Q: What does SCAN give for WMoS2Se2 (P3m1)?
A: The calculated smallest direct gap is 1.545 eV.
When WMoS2Se2 (alloy, P63/mmc) is measured, the optical gap is 1.74 eV (nanostructure, UV-Vis absorbance).

Task: estimate the SCAN result for ordered In₀.₄Al₀.₆P (#44) (+2% biaxial strain in the (100) plane, other dimensions held).
Answer: calculated smallest direct gap 1.559 eV

Q: What does optB88-vdW give for ordered W₀.₅Mo₀.₅S₂ (#187)?
A: The calculated smallest direct gap is 1.457 eV.
Experiment gives W0.5Mo0.5S2 (alloy, 2H, P63/mmc) a smallest direct gap of 1.94 eV (80 K, reflectance spectroscopy).

Task: estimate the HSE06 hybrid DFT result for Sn₂ZnCdCu₄S₈ (#111) (+1% biaxial strain in the (001) plane, other dimensions held).
Answer: calculated smallest direct gap 1.061 eV

Task: estimate the PBE0@PBE result for HfZrSe4 (I41/a).
Answer: calculated smallest direct gap 2.407 eV

Q: What does HSE06@PBE give for NaAu3S2 (C2/m)?
A: The calculated smallest direct gap is 2.035 eV.

Task: estimate the RPBE result for ordered Mg₀.₄Zn₀.₆O (#44).
Answer: calculated smallest direct gap 1.622 eV
In the lab, Mg0.4Zn0.6O (alloy, wurtzite, P63mc) shows an optical gap of 4.35 eV (film, 298 K, direct-gap plot, excitonic edge, barrier layer, optical transmittance).

Task: estimate the GW (G0W0@PBE) result for ordered In₀.₅Al₀.₅N (#122).
Answer: calculated smallest direct gap 2.389 eV
When In0.5Al0.5N (alloy, wurtzite, P63mc) is measured, the optical gap is 2.56 eV (film, sputtered on sapphire, degenerate n-type 10^20-10^21 cm-3, Burstein-Moss shifted).

Task: estimate the DFT (PBE) result for Ru4GeSi3 (R3).
Answer: calculated smallest direct gap 0.286 eV

Task: estimate the GFN1-xTB (tight binding) result for TiSi₅N₈ (#82) (at 6 GPa).
Answer: calculated smallest direct gap 1.399 eV

Task: estimate the DFT (PBEsol) result for Zr3Ge3N8 (R3) (+0.8% biaxial strain in the (0001) plane).
Answer: calculated smallest direct gap 1.198 eV

Q: What does HSE06 hybrid DFT give for SnO₂ (#154)?
A: The calculated smallest direct gap is 3.130 eV.
In the lab, SnO2 (P42/mnm) shows a band gap of 3.6 eV (n-type).

Task: estimate the GW (G0W0@PBE) result for PbSnSeTe (#31) (at 6 GPa) (remark: doubtful: the gap is so narrow that the bands may be crossed or inverted).
Answer: calculated smallest direct gap 0.558 eV

Task: estimate the PBE0@PBE result for MgCdTe2 (P3m1) (+3% uniaxial strain along [11-20], other dimensions held).
Answer: calculated smallest direct gap 2.755 eV

Task: estimate the PBE0@PBE result for Ge2STe (Cm) (-1.5% biaxial strain in the (100) plane).
Answer: calculated smallest direct gap 1.188 eV

Q: What does HSE06 hybrid DFT give for SC16 CuBr (at 6 GPa)?
A: The calculated smallest direct gap is 1.902 eV.
As measured, CuBr (F-43m) at ambient pressure has a band gap of 3.0 eV (approximate).

Task: estimate the PBE0@PBE result for Zn₂MgO₃ (#44).
Answer: calculated smallest direct gap 3.982 eV
Experiment gives Zn2MgO3 (alloy, P63mc) a band gap of 3.99 eV (film, optical transmission).

Q: What does DFT (PBEsol) give for TiSn3S8 (R-3m)?
A: The calculated smallest direct gap is 0.479 eV.

Q: What does HSE06@PBE give for HgZnCd₄Te₆ (#6) (+0.75% uniaxial strain along [010])?
A: The calculated smallest direct gap is 1.111 eV.

Task: estimate the HSE06 hybrid DFT result for HfZrPb₂O₆ (#123).
Answer: calculated smallest direct gap 3.518 eV

Q: What does HSE06@PBE give for Ga4Te2SeS (P3m1)?
A: The calculated smallest direct gap is 0.530 eV.

Task: estimate the HSE06 hybrid DFT result for B₂NP (#156).
Answer: calculated smallest direct gap 1.953 eV

Q: What does HSE06@PBE give for Ga8Se5S3 (P3m1) (-1% biaxial strain in the (0001) plane)?
A: The calculated smallest direct gap is 2.173 eV.

Q: What does GW (G0W0@PBE) give for ordered Ge₀.₂₅Si₀.₇₅ (#115) (+2% biaxial strain in the (100) plane, other dimensions held)?
A: The calculated smallest direct gap is 1.042 eV.